GaAlPBi [#25]
functional: DFT-HSE06
calculated lowest direct bandgap: 0.373 eV

GeSc2Sb2Te7 [#156]
functional: rev-vdW-DF2
calculated lowest direct bandgap: 0.524 eV

GeSiO4 [#216]
functional: LAK
calculated lowest direct bandgap: 4.939 eV

K2O6IBr [#8]
functional: HSE06@PBE
calculated lowest direct bandgap: 3.405 eV

Mo4SSe7 [#6], biaxially strained by -3% in the (001) plane
functional: r²SCAN+D3(BJ)
calculated lowest direct bandgap: 1.152 eV

Mg2Na4SeS3 [#42], +4.5% axial strain along [010] at fixed cross-section
functional: WC
calculated lowest direct bandgap: 2.414 eV

wurtzite AlAs [P63mc]
functional: DFT-PBEsol
calculated lowest direct bandgap: 1.700 eV
experimental value: AlAs (F-43m): smallest direct gap 3.13 eV (Gamma-Gamma)

BaCl2 [#62], biaxially strained by -2.4% in the (001) plane
functional: HSE06@PBE
calculated lowest direct bandgap: 6.121 eV

HfS2 [Fd-3m], +1% biaxial strain in the (111) plane
functional: PBE0@PBE
calculated lowest direct bandgap: 2.233 eV

Sc2BaSi2 [#99]
functional: DFT-HSE06
calculated lowest direct bandgap: 1.309 eV

3C-SiC [#216], biaxially strained by +2% in the (111) plane
functional: GFN1-xTB (tight binding)
calculated lowest direct bandgap: 3.690 eV
experimental value: unstrained SiC (cubic, F-43m): smallest direct gap 6.0 eV (300 K)

cubic SrTiO3 [Pm-3m], -2% biaxial strain in the (001) plane
functional: DFT-HSE06
calculated lowest direct bandgap: 3.702 eV
experimental value: unstrained SrTiO3 (cubic perovskite, Pm-3m): smallest direct gap 3.75 eV (Γ-Γ)

Cd2Mg2TeSe3 [#160]
functional: DFT-PBE
calculated lowest direct bandgap: 0.895 eV

Al2PAs [P3m1], +0.5% uniaxial strain along [11-20]
functional: DFT (LDA)
calculated lowest direct bandgap: 2.089 eV

GeSi4 [#160]
functional: DFT-PBE
calculated lowest direct bandgap: 1.308 eV

PbS [Fm-3m], on the lattice of PbSe
functional: DFT (LDA)
calculated lowest direct bandgap: 0.313 eV
experimental value: unstrained PbS (rocksalt, Fm-3m): smallest direct gap 0.41 eV (300 K)

zincblende AlP, same cell size and shape as GaP
functional: MS2
calculated lowest direct bandgap: 4.056 eV
experimental value: unstrained AlP (zincblende, F-43m): smallest direct gap 3.62 eV (300 K, excitonic gap, photoluminescence)

Zn2KRbF6 [#225]
functional: HSE06@PBE
calculated lowest direct bandgap: 6.098 eV

RbF [#225], +2% strain applied along the [110] axis
functional: GW (G0W0 from PBE)
calculated lowest direct bandgap: 9.493 eV
experimental value: unstrained RbF (Fm-3m): band gap 10.3 eV

Zn2PBr, free-standing 2D crystal
functional: r²SCAN+D3(BJ)
calculated lowest direct bandgap: 0.683 eV

Hf2CaBaO6 [#123], same cell size and shape as BaCaTi2O6
functional: AM05
calculated lowest direct bandgap: 3.779 eV

TiSi2O6 [#21]
functional: DFT-PBE
calculated lowest direct bandgap: 4.229 eV

TiSi3O8 [#115], +2% strain applied along the [001] axis
functional: B3LYP
calculated lowest direct bandgap: 6.245 eV

Ruddlesden-Popper Sr2SnO4 [I4/mmm], +0.75% biaxial strain in the (001) plane
functional: HSE06@PBE
calculated lowest direct bandgap: 4.455 eV
experimental value: unstrained Sr2SnO4 (Cmce): optical gap 4.6 eV (roughly, at an unstated temperature, by optical absorption)

In2PAs [#160]
functional: HSEsol
calculated lowest direct bandgap: 0.666 eV

SnSiO4 [#65], biaxially strained by +0.5% in the (010) plane
functional: GW (G0W0 from LDA)
calculated lowest direct bandgap: 4.118 eV

AlBP2 [#156], biaxially strained by +1% in the (0001) plane
functional: HSE06@PBE
calculated lowest direct bandgap: 1.680 eV

hexagonal La2O2S
functional: GW (G0W0 from PBE)
calculated lowest direct bandgap: 4.832 eV

Ga2InP3 [#119], +6.75% [100]/[001] shear strain
functional: HSE06@PBE
calculated lowest direct bandgap: 1.724 eV

InAlSb2 [P3m1], +5.4% shear strain between [11-20] and [0001]
functional: HSE06@PBE
calculated lowest direct bandgap: 0.984 eV

MgZnSSe [P3m1]
functional: HSE06@PBE
calculated lowest direct bandgap: 3.057 eV

rock-salt ZnO [Fm-3m]
functional: r²SCAN+D3(BJ)-ATM
calculated lowest direct bandgap: 3.068 eV
experimental value: ZnO (P63mc): band gap 3.37 eV (300 K)